Calculated properties

Experiment gives MoB (α, I41/amd) a Young's modulus of 345 GPa (298 K). When β-MoB (Cmcm) is calculated with DFT (PBE), the shear modulus is 193 GPa and the Young's modulus is 480 GPa. We ran DFT (r2SCAN) on BaNiC2O6 (P-31c) and found that its volume is 12 Å³ per atom. We ran r2SCAN+rVV10 on PdRbSb (Cmcm) and found that its magnetic moment is 0.0 μB per atom. When GeO2 (P3121) is measured, the volume is 13.54 Å³/atom (298 K, diffraction). When α-quartz GeO2 (P3121) is calculated with r2SCAN+U, the volume is 14 Å³ per atom.